First-principles data

Compound; Symmetry; Case; Functional; Remark; Result; experiment
copper(II) nitrate (Cu(NO₃)₂); #36; -; r2SCAN+U; -; "density 2.57 g/cm³; energy above competing phases -79 meV/atom"; -
CoAs; Pnma; (011) surface, slab: large; RPBE; -; "adsorption energy of H by RPBE 0.01 eV; adsorption energy of S by RPBE -0.24 eV; adsorption energy of H less that of S by RPBE 0.25 eV"; -
Sc2ZrN3; I4/mmm; -; r2SCAN; -; energy of formation -2.14 eV per atom; -
Mg₄Rh₆CuAs₆; #229; -; r2SCAN; -; net moment 0.00 μB per atom; -
LiSn2O3(OH)3; Cm; -; r2SCAN+rVV10; -; volume 10.0 Å³ per atom; -
Ac2GaAlO6; Fm-3m; -; PBEsol; -; bulk modulus 193 GPa; -
Ba₃GaTe₄Cl; #140; -; r2SCAN+rVV10; -; net moment 0.00 μB per atom; -
Sc6WC6; R-3; -; r2SCAN; -; bulk modulus 153 GPa; -
hafnium pyroarsenate (HfAs₂O₇); #15; -; r2SCAN; -; calculated band gap 4.95 eV; -
Nd₅Er₉Pt₆; #8; -; r2SCAN; -; volume 26.9 Å³ per atom; -
ZnGeSe₃; #17; Se-site As (As_Se); the study of a defect (r2SCAN, against HSE06's band edges); -; defect's formation energy in mid-gap, under the growth that favours it 0.95 eV; -
Li₂MgZrO₄; #119; -; r2SCAN, harmonic; -; "lowest optical phonon at Γ (negative if imaginary) by r2SCAN -85 cm⁻¹; highest phonon at Γ without the LO shift by r2SCAN 546 cm⁻¹; lowest phonon among the waves that double the cell (negative if imaginary) by r2SCAN -114 cm⁻¹; most imaginary phonon (negative, or 0 if there is none) by r2SCAN -114 cm⁻¹; top of the phonon spectrum by r2SCAN 782 cm⁻¹"; -
Ca₃Al₂F₁₂; #230; -; r2SCAN+rVV10; -; "shear modulus 36 GPa; Young's modulus 91 GPa"; -
TaMo₄Si; #131; -; r2SCAN; -; "density 10.63 g/cm³; energy above competing phases 135 meV/atom; cohesive energy 6.03 eV/atom; states at Fermi level 0.68 per eV per atom"; -
CsHf₈N₁₁; #164; -; r2SCAN; -; calculated band gap 0.29 eV; -
Sr₅GdMg₆O₁₁N; #2; -; r2SCAN; the magnetic order is undecided; "largest atomic moment 6.82 μB; magnetisation 0.26 T; lead of parallel spins over the best other order 0.0 meV per magnetic atom"; -
Sc₆FePd₂; #189; compare: mixture; LDA; -; "volume in LDA 18.42 Å³ per atom; formation energy in LDA -0.453 eV per atom; largest moment on an atom in LDA 0.00 μB"; -
Zr₃InN; #63; -; r2SCAN+rVV10; -; "density 7.28 g/cm³; energy above competing phases -52 meV/atom; cohesive energy 6.17 eV/atom; states at Fermi level 0.49 per eV per atom"; -
Eu₄WO₇; #4; -; HSE06; -; volume 15.4 Å³ per atom; -
copper(I) sulfide (Cu₂S); #214; -; HSE06; -; calculated least direct gap 0.90 eV; Cu2S (monoclinic low chalcocite, P21/c): smallest direct gap 1.47 eV (nanostructure, film, UV-visible reflectance)
InGaAs₂; #112; -; HSE06; -; "calculated least direct gap 0.78 eV; calculated band gap with spin-orbit coupling 0.68 eV"; Ga0.5In0.5As (alloy, F-43m): band gap 0.81 eV
NiPd₁₅BeBi₇; #1; -; r2SCAN; -; energy of formation -0.21 eV per atom; -
Mg₄Co₇Ge; #38; -; r2SCAN; -; "largest atomic moment 1.85 μB; magnetisation 0.79 T; size of the spin polarisation at Fermi level 48 %; lead of parallel spins over the best other order 43 meV per magnetic atom"; -
CuAl₅Te₈; #5; -; HSE06; -; calculated band gap 1.64 eV; -
MnP-type platinum monogermanide; #62; -; r2SCAN; -; volume 16.4 Å³ per atom; volume 16.14 Å³/atom (diffraction)
Li₃Cu₄O₈; #2; -; r2SCAN; -; bulk modulus 60 GPa; -
B2 ruthenium aluminide; -; -; r2SCAN+rVV10; -; volume 13.2 Å³ per atom; volume 13.39 Å³/atom (diffraction)
NaLi₅Nb₂Si₈O₂₄; #1; -; r2SCAN; -; volume 11.3 Å³ per atom; -
RbBa₄O₄; #139; -; r2SCAN; -; "density 4.94 g/cm³; energy above competing phases 103 meV/atom; cohesive energy 4.60 eV/atom; states at Fermi level 0.16 per eV per atom"; -
LiMgMnIn₁₂Ga₂As₁₆; #42; -; r2SCAN+rVV10; -; "density 5.35 g/cm³; energy above competing phases 45 meV/atom; cohesive energy 3.22 eV/atom; states at Fermi level 0.10 per eV per atom"; -
Pb₃O₅; #64; (010) surface; r2SCAN; with the H2O split; "adsorption energy of H2O on a metal or metalloid ion -1.17 eV; adsorption energy of CO on a metal or metalloid ion less that of H2O 0.96 eV"; -
NaIr₄GaAl₂Ge; #129; -; HSE06; -; calculated band gap 0.00 eV; -